Calculated properties

Formula & Space group & System & Method & Remark & ΔHf [eV/atom] & lab value \\
\hline
ordered Ta₀.₅Nb₀.₅W & #10 & - & LAK & doubtful: it includes the strain energy of another functional's geometry & 0.02 & - \\
W₃ReS₄Se₄ & #187 & - & PBE+D3(BJ) & - & -0.61 & - \\
BaSr2Nb3O9 & P4/mmm & - & r²SCAN+rVV10 & doubtful: it includes the strain energy of another functional's geometry & -3.21 & - \\
ScTiCo4 & F-43m & - & DFT (PBEsol) & - & -0.35 & - \\
NiSbTe4 & P2/m & - & DFT-LDA & - & -0.05 & - \\
Bi₄SbO₄Br & #12 & - & PBE+D3(BJ) & - & -0.82 & - \\
TaNbCN & #38 & started as Amm2 & DFT (PBEsol) & - & -0.91 & - \\
Zn₂N & #166 & - & DFT-LDA & - & 0.03 & - \\
RbSrInP₂ & #115 & - & PET-MAD-S 1.6 (machine-learned potential) & - & -0.58 & - \\
Ti2CuNiAl8 & P4/mmm & - & SevenNet-l3i5 (machine-learned potential) & - & -0.23 & - \\
GaSb & #129 & - & MACE-MPA-0 (machine-learned potential) & doubtful: it includes the strain energy of another functional's geometry & 0.11 & GaSb (F-43m): formation enthalpy -41.9 kJ/mol \\
SiSn & R-3m & - & SevenNet-l3i5 (machine-learned potential) & - & 0.18 & - \\
CrPtS4 & P2/m & - & DFT-LDA & doubtful: it includes the strain energy of another functional's geometry & -0.48 & - \\
InGaAlN₃ & #44 & - & PET-OMAD-S (machine-learned potential) & - & -0.66 & - \\
Ge3Zr2TiO9 & Amm2 & - & SevenNet-0 (machine-learned potential) & - & -2.28 & - \\
CuPt-ordered In₀.₅Ga₀.₅Sb & - & - & DFT (PBE) & - & -0.12 & - \\
HfTa₃C₄ & #47 & - & PET-OMat-S (machine-learned potential) & - & -0.75 & - \\
TaVRe2 & P2/m & - & rev-vdW-DF2 & doubtful: it includes the strain energy of another functional's geometry & -0.20 & - \\
KLaTi₂O₆ & #123 & - & DFT (PBE) & - & -3.04 & - \\
GeSiC2 & P-6m2 & - & rev-vdW-DF2 & - & 0.58 & - \\
TiSi₃O₈ & #187 & P-6m2 order with 30% unlike pairs & DFT (PBEsol) & - & -2.86 & - \\
AuIn & #8 & - & PBE+D3(BJ) & doubtful: it includes the strain energy of another functional's geometry & -0.05 & AuIn (phase not stated): formation enthalpy -10.8 kcal/mol, or -0.234 eV/atom (298.15 K) \\
IrNi₂Si₆ & #139 & - & SevenNet-l3i5 (machine-learned potential) & - & -0.42 & - \\
W2Mo2S3Se5 & Pm & - & PBE+D3(BJ) & - & -0.76 & - \\